| compound | space group | case | lab value | theory | remark | result |
|---|---|---|---|---|---|---|
| ordered In0.6Al0.4As0.8P0.2 | R3m | - | - | PBE+D3 | - | electron band mass 0.04 m_e |
| Rh2PtNi | P3m1 | - | - | PBEsol | - | ρ_calc 14.34 g/cm3; average nearest-neighbor distance 2.585 angstrom; unit cell dimension a 2.679 angstrom; cell length c 8.564 angstrom; average nearest-neighbor distance at the 12-coordinate Rh site 2.665 angstrom |
| tetragonal BaTiO3 | P4mm | in the unit cell of PbTiO3 | unstrained BaTiO3 (P4mm): C33 160 GPa (Brillouin scattering), Poisson's ratio 0.34 (296 K), longitudinal speed of sound 5.65 km/s (density 5.5 g/cm3), transverse speed of sound 3160 m/s (298 K, poled ceramic, constant D (piezoelectrically stiffened)); unstrained BaTiO3 (tetragonal, P4mm): C44 54.9 GPa (single crystal) | PBEsol | - | elastic stiffness coefficient c33 93.14 GPa; elastic stiffness coefficient c44 103.0 GPa; Poisson's ratio νH in the Hill approximation 0.240; longitudinal acoustic velocity (polycrystalline average) 6.210 km s⁻¹; transverse elastic wave velocity in the polycrystal 3.633 km s⁻¹; Debye characteristic temperature from elastic data 514.9 K |
| gamma-FeSi2 | - | - | FeSi2 (P4/mmm): volume 12.47 Å³/atom (diffraction) | PET-OMat-S (machine-learned potential) | - | atomic volume 13.1 Å^3/atom |
| ordered Ge0.25Si0.75O2 | Immm | - | - | PBEsol | - | calculated Eg (direct) 3.873 eV |
| ordered PbHf0.5Ti0.5O3 | Pmm2 | (001) in-plane biaxial strain of -1% | - | PET-MAD-S 1.6 (machine-learned potential) | - | lowest optical phonon frequency at Γ (imaginary shown as negative) 35.55 cm-1 |
| PbGe7 | Amm2 | - | - | PBE | - | atomic volume 26.3 Å^3/atom |
| ordered Pb2Si0.5Ge2.5 | Imm2 | - | - | PBE | - | density of states within about 0.2 eV of the Fermi energy 0.167 states/eV per atom |
| Ta2O4S | C2/m | at 3 GPa | - | PBEsol | - | calculated energy band gap 0.00 eV |
| GaAl2BN4 | Pmm2 | - | - | rev-vdW-DF2 | - | hole effective mass mh* harmonically averaged over directions 2.165 m_e |
| B2 TiCo | Pm-3m | uniaxially strained by -1.5% along [111] | - | LDA (VWN) | doubtful | density of states within about 0.2 eV of the Fermi energy 1.384 states/eV per atom; average Fermi velocity 3.192 10⁵ m/s |
| B2 TiRu | Pm-3m | - | melting point 2130 °C (CsCl type, congruent, assessed from thermal analysis) | PBEsol | - | density of states within about 0.2 eV of the Fermi energy 0.263 states/eV per atom; average Fermi velocity 6.906 10⁵ m/s; melting temperature 2438 K |